Simulation summary

When a neutral Si vacancy (V<sub>Si</sub>) (site 3 of 8) in ordered Ge<sub>0.0625</sub>Si<sub>0.9375</sub> in Amm2 (32-atom cell, Si-rich) is calculated with GGA-PBEsol, the defect formation energy is 3.07 eV.
When a two-dimensional (2D) nanosheet of CoNiBr<sub>4</sub> in C2/m (2 layers) is calculated with GGA-PBEsol, the maximum local spin moment is 2.386 Bohr magnetons.
We ran PET-OMat-S (machine-learned potential) on InGaNAs in P3m1 and found that its lowest Γ-point phonon frequency excluding acoustic modes (imaginary reported as negative) is 69.99 cm-1.
We ran PBE+D3 on the (11-20) surface of CdHgSSe in R3m (8.6 Å film) and found that its ionization potential is 5.64 eV.
When the (100) PtNiGeSi surface in Pmn2<sub>1</sub> (5.3 Å film) is calculated with PET-OMat-S (machine-learned potential), the surface energy is 1.23 J m⁻².
We ran rev-vdW-DF2 on HfSeTe in P-6m2 and found that its a is 3.747 Å and its c is 13.47 Å.
When WMo<sub>2</sub>Si<sub>6</sub> in C222 is calculated with r²SCAN, the a is 4.585 Å, the lattice parameter b is 7.936 Å, the c is 6.586 Å, the D<sub>calc</sub> is 7.543 g cm⁻³, the ⟨d<sub>NN</sub>⟩ is 2.555 Å and the separation of the closest pair of atoms is 2.546 Å.
When O on the Cl site (O<sub>Cl</sub>) (site 3 of 3) in Cs<sub>5</sub>RbCl<sub>6</sub> in P-3m1 (1 in 18) is calculated with r2SCAN+D4 (remark: doubtful: it includes the strain energy of another functional's geometry), the energy of substitution is 3.07 eV.
We ran PW91 on Pd on the Rh site (Pd<sub>Rh</sub>) (next to 6 Rh and 6 Ti) in Ti<sub>3</sub>Rh<sub>5</sub> in Pbam (10% Pd) (remark: doubtful: the average over energy may be far from the value at the Fermi level itself, and can even change the other way) and found that its DOS near E<sub>F</sub> (about ±0.4 eV) is 0.531 states/eV per atom.
When the (100) K<sub>4</sub>IrO<sub>4</sub> surface in I4/m (15.6 Å film) is calculated with GGA-PBEsol, the ⟨d<sub>NN</sub>⟩ is 2.218 Å, the slab thickness between the outermost nuclei is 15.63 Å and the separation of the closest pair of atoms is 1.900 Å.
We ran PET-OMAD-S (machine-learned potential) on Ta<sub>5</sub>Nb in P2/m and found that its bulk modulus B<sub>0</sub> is 172 GPa.
When the (11-20) ordered CdS<sub>0.2</sub>Te<sub>0.8</sub> surface in R3m (4.6 Å film) is calculated with SCAN, the computed direct band gap is 2.211 eV.
When Nb on the Mn site (Nb<sub>Mn</sub>) in MnO<sub>2</sub> (manganese(IV) oxide) in P4<sub>2</sub>nm (1 in 12) is calculated with GGA-PBE (remark: doubtful: the moment doesn't fit the electron count, so bands are partly filled on this k-mesh), the net μ<sub>spin</sub> per cell is 2.92 Bohr magnetons and the maximum local spin moment is 2.657 Bohr magnetons.
When the (11-20) hexagonal tungsten mononitride surface in P-6m2 (11.5 Å film) is calculated with GGA-PBE, the DOS near E<sub>F</sub> (about ±0.2 eV) is 0.510 states/eV per atom.
When WVO<sub>4</sub> in Pmn2<sub>1</sub> is calculated with GGA-PBEsol, the magnetic moment per atom is 0.25 μ_B/atom.
When GeBi<sub>2</sub>Sb<sub>2</sub>S<sub>7</sub> in P3m1 is calculated with HSE, the computed largest gap near E<sub>F</sub> is 0.998 eV and the computed HOMO-LUMO energy gap ΔE<sub>HL</sub> is 0.998 eV.
We ran SevenNet-l3i5 (machine-learned potential) on CdS in P63/mmc and found that its mean atomic volume is 21.1 Å^3/atom. Measurements on CdS (F-43m) find a volume of 24.81 Å³/atom (diffraction).
We ran GGA-PBEsol on the (100) surface plane of GaPO<sub>4</sub> (gallium orthophosphate) in I-4 (7.4 Å film) and found that its ⟨d<sub>NN</sub>⟩ is 1.590 Å, its slab thickness between the outermost nuclei is 6.735 Å and its separation of the closest pair of atoms is 1.461 Å.
When TiBr<sub>3</sub>Cl in C2 is calculated with HSE, the computed energy band gap is 2.74 eV.
We ran r²SCAN on the (110) LT-TiPtGe surface (10.5 Å film) and found that its surface energy is 2.13 J m⁻².
When the (11-20) w-boron nitride surface in P6<sub>3</sub>mc (6.4 Å film) is calculated with GGA-PBE (remark: doubtful: it includes the strain energy of another functional's geometry), the surface energy is 2.24 J m⁻².
We ran GGA-PBEsol on the (100) surface of LaSbTe in P4/nmm (8.7 Å film) and found that its CBM depth below vacuum is 4.22 eV.
When the (11-20) rhombohedral elemental antimony surface in R-3m (13.1 Å film) is calculated with PBE+D4 (remark: doubtful), the DOS near E<sub>F</sub> (about ±0.2 eV) is 0.232 states/eV per atom.
When the (100) TaV surface in P2<sub>1</sub>/m (5.5 Å film) is calculated with GGA-PBE, the surface energy is 2.56 J m⁻².
When the (100) MoMn surface in Cmmm (9.3 Å film) is calculated with GGA-PBE, the WF is 3.83 eV.
We ran r²SCAN on γ-magnesium silver antimonide and found that its a is 6.507 Å.
We ran r2SCAN+rVV10 on a neutral N vacancy (V<sub>N</sub>) in WC-type niobium mononitride in P-6m2 (36-atom cell) and found that its DOS near E<sub>F</sub> (about ±0.4 eV) is 0.180 states/eV per atom.
We ran BLYP on the (110) surface of FeCo2NiB2 in Fmm2 (3.6 Å film) and found that its DOS near E<sub>F</sub> (about ±0.2 eV) is 0.957 states/eV per atom, its spin polarization near the Fermi level is -57.21 % and its maximum local spin moment is 2.708 Bohr magnetons.
When the (001) ordered Ge<sub>0.5</sub>Si<sub>0.5</sub>O<sub>2</sub> surface in P2/c (4.7 Å film) is calculated with GGA-PBE, the ⟨d<sub>NN</sub>⟩ is 1.660 Å, the slab thickness between the outermost nuclei is 4.031 Å and the separation of the closest pair of atoms is 1.628 Å.
When the (100) surface of Ga2AlAsSb2 in Imm2 (8.6 Å film) is calculated with revTPSS (remark: doubtful: it includes the strain energy of another functional's geometry), the surface energy is 0.54 J m⁻².
When InAl<sub>2</sub>N<sub>3</sub> in Cm is calculated with GGA-PBEsol, the D<sub>calc</sub> is 4.880 g cm⁻³, the ⟨d<sub>NN</sub>⟩ is 1.931 Å, the a is 11.98 Å, the lattice parameter b is 3.233 Å, the c is 7.662 Å and the lattice angle β of the conventional cell is 104.7 deg.
We ran LDA on a neutral Te-on-W antisite (next to 3 Se and 3 Te) in W2Se3Te in P3m1 (24-atom cell, from the pure elements) (remark: doubtful: it includes the strain energy of another functional's geometry) and found that its defect formation energy is 3.60 eV.